In experiments on Ni (Fm-3m), the ordered moment is 0.6 μB (for Ni, reduced to saturation at 0 K). We ran GGA-PBEsol on hcp Ni in P63/mmc and found that its density of states within about 0.2 eV of the Fermi level is 1.973 states/eV per atom, its mean Fermi velocity is 2.011 10⁵ m/s, its spin polarisation near the Fermi level is -83.49 % and its largest spin moment on one atom is 0.683 μB.
When SiGe3S8 in P1 is calculated with rVV10, the bulk modulus is 19 GPa.